Calculated properties

| compound | symmetry | case | theory | volume per atom [Å³ per atom] | measured |
|---|---|---|---|---|---|
| AlFeLa2O6 | No. 155 | - | r2SCAN | 12 | - |
| Zr3Th3CN5 | No. 8 | - | r2SCAN | 15 | - |
| AgTa3 | No. 12 | - | PBEsol | 17 | - |
| TaCaNa2As3 | No. 62 | - | r2SCAN | 26 | - |
| Pb3AgSc5 | No. 193 | - | r2SCAN | 23 | - |
| NbGe2 | Fddd | - | r2SCAN | 16 | - |
| PdSi9 | No. 166 | no spin | r2SCAN | 20 | - |
| MnV2Zr3Ge3 | No. 59 | - | r2SCAN | 17 | - |
| Hg2AuTi | No. 129 | - | r2SCAN | 20 | - |
| V8Mg7O15 | No. 71 | - | r2SCAN | 10 | - |
| GaLa3Te2 | No. 70 | - | r²SCAN+rVV10 | 33 | - |
| As6S5 | No. 1 | - | r²SCAN+rVV10 | 26 | - |
| Re2W3Ta2Sc2 | No. 164 | - | r²SCAN+rVV10 | 18 | - |
| SnI2 | No. 164 | - | HSE06+D3 | 39 | - |
| Nb2BiS4 | No. 44 | - | r²SCAN+rVV10 | 21 | - |
| Nb10Si6P | P-31m | no spin | r2SCAN | 16 | - |
| Pt5Ge4 | No. 87 | - | PBEsol | 17 | - |
| KNb5O8 | C2/m | - | r2SCAN | 13 | - |
| NbBi3O7 | No. 20 | - | r2SCAN | 15 | - |
| NiLiSi2O6 pyroxene | No. 14 | - | r²SCAN+U | 10 | - |
| CsBO2 | No. 166 | - | r²SCAN+rVV10 | 20 | CsBO2 (R-3c): volume = 18.71 Å³/atom (diffraction) |
| SnLiP | No. 186 | - | r²SCAN+rVV10 | 22 | - |
| MgScB3 | No. 166 | - | r²SCAN+rVV10 | 11 | - |
| Zr2SiO6 | No. 88 | - | r2SCAN | 10 | - |
| PdFe | No. 123 | - | r2SCAN | 14 | - |
| WSi2 | No. 15 | - | r2SCAN | 13 | WSi2 (I4/mmm): volume = 13.48 Å³/atom (diffraction) |
| CsK2Sb | Fm-3m | - | HSE06+D3 | 37 | - |
| Ba3Ge2Si2Te | No. 11 | - | r²SCAN+rVV10 | 34 | - |
| Na3Ba24Ca46P47 | P31m | - | r2SCAN | 31 | - |
| OsSn11Li8Br32 | No. 12 | - | HSEsol | 31 | - |
| BaCuGe | P213 | - | vdW-DF-cx | 24 | - |
| pyrope garnet Al2Mg3Si3O12 | - | - | r2SCAN | 9 | volume = 9.40 Å³/atom (diffraction) |